DFT results

When a neutral Rb monovacancy in tetragonal CsRbNa2Se2 (space group P4mm, tetragonal) (simulation box of 24 atoms) is calculated with r2SCAN, the calculated widest DOS gap near the Fermi level EF is 2.677 eV and the calculated occupied-unoccupied gap is 0.000 eV. We ran r2SCAN on triclinic RbSO4F (space group P-1, triclinic) and found that its calculated widest DOS gap near the Fermi level EF is 3.534 eV and its calculated occupied-unoccupied gap is 3.534 eV. When a neutral Ti monovacancy (site 1 of 3) in monoclinic Ti3Si5C8 (space group Pm, monoclinic) (simulation box of 32 atoms) is calculated with r2SCAN, the calculated widest DOS gap near the Fermi level EF is 0.407 eV and the calculated occupied-unoccupied gap is 0.407 eV. When a neutral Pb monovacancy (site 2 of 4) in monoclinic Pb4SnSe4Te (space group Cm, monoclinic) (simulation box of 30 atoms) is calculated with optB86b-vdW, the calculated widest DOS gap near the Fermi level EF is 0.576 eV and the calculated occupied-unoccupied gap is 0.000 eV. Measurements on undoped Pb4SnSe4Te (alloy, Fm-3m) find a band gap of 0.14 eV (300 K, handbook value). When Al4CO4 (space group Cmc21) is calculated with DD-r2SCANH, the calculated widest DOS gap near the Fermi level EF is 6.628 eV and the calculated occupied-unoccupied gap is 6.628 eV. When Ti substituting for Zn in chalcopyrite ZnSnP2 (space group I-42d) (1 in 8) is calculated with HSE06 (remark: doubtful), the calculated widest DOS gap near the Fermi level EF is 0.885 eV. In the lab, undoped ZnSnP2 (I-42d) shows a band gap of 1.67 eV (295 K, band-to-band photoluminescence). We ran PBEsol+D3 on a neutral Cl-on-S antisite in tetragonal Ba3InS4Cl (space group I4/mcm, tetragonal) (simulation box of 36 atoms) and found that its calculated widest DOS gap near the Fermi level EF is 1.931 eV and its calculated occupied-unoccupied gap is 0.279 eV. When rhombohedral Te4O9 (space group R-3, rhombohedral) is calculated with AK13, the calculated widest DOS gap near the Fermi level EF is 2.647 eV and the calculated occupied-unoccupied gap is 2.647 eV. When InTe-I is calculated with HSE06 (remark: doubtful), the calculated widest DOS gap near the Fermi level EF is 0.329 eV and the calculated occupied-unoccupied gap is 0.329 eV. Experimentally, it has a band gap of 0.4 eV (tetragonal TlSe-type, 77 K, scanning tunnelling spectroscopy). When rhombohedral NaBe4As3 (space group R-3m, rhombohedral) is calculated with rSCAN, the calculated widest DOS gap near the Fermi level EF is 0.878 eV and the calculated occupied-unoccupied gap is 0.878 eV. When a Cl-on-Br substitution (2-fold site) in orthorhombic TlPbBr3 (space group Cmcm, orthorhombic) (1 in every 18 substituted) is calculated with RS-DDH, the calculated widest DOS gap near the Fermi level EF is 3.911 eV and the calculated occupied-unoccupied gap is 3.911 eV. We ran HSE06 on triclinic MoPt7N16 (space group P1, triclinic) (two solute atoms near each other) and found that its calculated widest DOS gap near the Fermi level EF is 0.525 eV, its calculated occupied-unoccupied gap is 0.525 eV, its total magnetic moment per cell is 2 μB and its largest atomic spin magnetic moment is 0.658 μB. When a neutral H interstitial in tetragonal HfZrO4 (space group I41/a, tetragonal) (simulation box of 24 atoms) is calculated with r2SCAN, the calculated widest DOS gap near the Fermi level EF is 4.404 eV and the calculated occupied-unoccupied gap is 0.000 eV. When a Se-on-O substitution (4-fold site) in M'-YTaO4 (space group P2/c, monoclinic) (6.25% Se doping) is calculated with HSE06, the calculated widest DOS gap near the Fermi level EF is 4.492 eV and the calculated occupied-unoccupied gap is 4.492 eV. Experimentally, undoped YTaO4 (P2/c) has a band gap of 5.1 eV (powder, absorption edge and luminescence excitation). When a P-on-O substitution (site 4 of 6) in monoclinic AlNbO4 (space group P2, monoclinic) (1 in every 24 substituted) is calculated with PBEsol (remark: doubtful), the calculated widest DOS gap near the Fermi level EF is 1.092 eV. We ran HSE06 on monoclinic SrPb2O2Cl2 (space group C2/m, monoclinic) and found that its calculated widest DOS gap near the Fermi level EF is 3.378 eV and its calculated occupied-unoccupied gap is 3.378 eV. We ran HSE06 on a neutral Ga monovacancy (site 1 of 2) in monoclinic InGa4AlSb6 (space group P2, monoclinic) (simulation box of 24 atoms) and found that its calculated widest DOS gap near the Fermi level EF is 0.549 eV and its calculated occupied-unoccupied gap is 0.000 eV. When As substituting for Ge in Al2GeS (space group I-42d) (1 in 8) is calculated with LAK, the calculated widest DOS gap near the Fermi level EF is 1.720 eV and the calculated occupied-unoccupied gap is 0.000 eV. When a Cu-on-Ga substitution (site 2 of 3) in rhombohedral Ga7Te10 (space group R32, rhombohedral) (1 in every 14 substituted) is calculated with PBEsol, the calculated widest DOS gap near the Fermi level EF is 0.937 eV and the calculated occupied-unoccupied gap is 0.937 eV. We ran r2SCAN+D4 on a neutral Ga-on-Al antisite (site 1 of 3) in monoclinic GaAlO3 (space group Cm, monoclinic) (simulation box of 30 atoms) and found that its calculated widest DOS gap near the Fermi level EF is 3.682 eV and its calculated occupied-unoccupied gap is 3.682 eV. In experiments on GaAlO3 (alloy, R-3c), the band gap is 6.45 eV (film, XPS energy-loss onset). When trigonal Hf5S8Se2 (space group P3m1, trigonal) is calculated with rev-vdW-DF2, the calculated widest DOS gap near the Fermi level EF is 0.504 eV and the calculated occupied-unoccupied gap is 0.504 eV. In experiments on HfS1.6Se0.4 (alloy, P-3m1), the band gap is 1.73 eV (300 K, optical absorption edge). When hexagonal MgMoN2 (space group P63/mmc, hexagonal) is calculated with HSE06, the calculated widest DOS gap near the Fermi level EF is 1.258 eV and the calculated occupied-unoccupied gap is 1.258 eV. When a neutral P vacancy (site 2 of 3) in Ga8P7As (space group Fmm2) (32-atom cell) is calculated with r2SCAN, the calculated widest DOS gap near the Fermi level EF is 0.876 eV and the calculated occupied-unoccupied gap is 0.000 eV. When trigonal HgZn3Se2Te2 (space group P3m1, trigonal) is calculated with B3LYP, the calculated widest DOS gap near the Fermi level EF is 0.656 eV and the calculated occupied-unoccupied gap is 0.656 eV. We ran EV93 on a Zr-on-Bi substitution in tetragonal zircon BiVO4 (1 in every 6 substituted) and found that its calculated widest DOS gap near the Fermi level EF is 2.430 eV and its calculated occupied-unoccupied gap is 0.000 eV. When monoclinic Mg2Cd3S3Se2 (space group Cm, monoclinic) is calculated with DD-r2SCANH, the calculated widest DOS gap near the Fermi level EF is 2.388 eV and the calculated occupied-unoccupied gap is 2.388 eV. We ran PBEsol0 on a neutral Ba interstitial in BaAuSbTe3 (space group P21/m) (24-atom cell) and found that its calculated widest DOS gap near the Fermi level EF is 0.552 eV and its calculated occupied-unoccupied gap is 0.552 eV. We ran HSE06+D3(BJ) on an I-on-Te substitution in rhombohedral Sb2Se2Te (space group R-3m, rhombohedral) (1 in every 7 substituted) and found that its calculated widest DOS gap near the Fermi level EF is 0.719 eV and its calculated occupied-unoccupied gap is 0.000 eV. We ran vdW-DF2 on a W-on-Sn substitution in cubic SnO2 (space group Pa-3, cubic) (1 in every 8 substituted) (remark: doubtful: the moment doesn't fit the electron count, so bands are partly filled on this k-mesh) and found that its calculated widest DOS gap near the Fermi level EF is 0.325 eV and its calculated occupied-unoccupied gap is 0.000 eV. As measured, undoped SnO2 (P42/mnm) has a band gap of 3.6 eV (bulk). When a Rh-on-Nb substitution in palmierite-type Ba3Nb2O8 (space group R-3m, rhombohedral) (1 in every 4 substituted) is calculated with PBEsol, the calculated widest DOS gap near the Fermi level EF is 1.628 eV and the calculated occupied-unoccupied gap is 0.803 eV. We ran r2SCAN on a neutral N monovacancy (next to 6 Sc) in orthorhombic ScInN2 (space group Pmmm, orthorhombic) (simulation box of 24 atoms) and found that its calculated widest DOS gap near the Fermi level EF is 0.839 eV and its calculated occupied-unoccupied gap is 0.000 eV. When Hg substituting for Cd (site 3 of 4) in CdZnTe2 (space group Cm) (25% Hg) is calculated with r2SCAN, the calculated widest DOS gap near the Fermi level EF is 1.072 eV and the calculated occupied-unoccupied gap is 1.072 eV.